Calculated properties

TiMoGe (space group Pnma) (+1% uniaxial deformation along [010]) was studied in PBEsol, where its cell volume per atom equals 15.5 A^3/atom.
Within PET-OMat-S (machine-learned potential), Ni₄Cu₅Sn₃ (space group P3m1) (biaxially strained by +1% in the (112̄0) plane) is found to have a cell volume per atom of 13.8 A^3/atom.
Zn₂VSe₄ (space group I4̄) was studied in PBEsol, where its cell volume per atom equals 23.2 A^3/atom.
La₄SbP₂S (space group P2/m) was studied in r2SCAN, where its cell volume per atom equals 29.2 A^3/atom.
CuAuNiSn2 (space group P3m1) was studied in LDA, where its cell volume per atom equals 16.8 A^3/atom.
Within PET-MAD-S 1.6+D3(BJ) (machine-learned potential), CH₄N₂Te (space group P2₁2₁2) is found to have a cell volume per atom of 14.3 A^3/atom.
Measurements on C9H4BrN3S2 (P21/c) find a volume of 13.59 Å³/atom (293 K, diffraction). C₉H₄BrN₃S₂ (space group P2₁/c) was studied in HSE06+D3, where its cell volume per atom equals 13.6 A^3/atom.
In₄GaP₃As₂ (space group Imm2) was studied in HSE06, where its cell volume per atom equals 25.4 A^3/atom.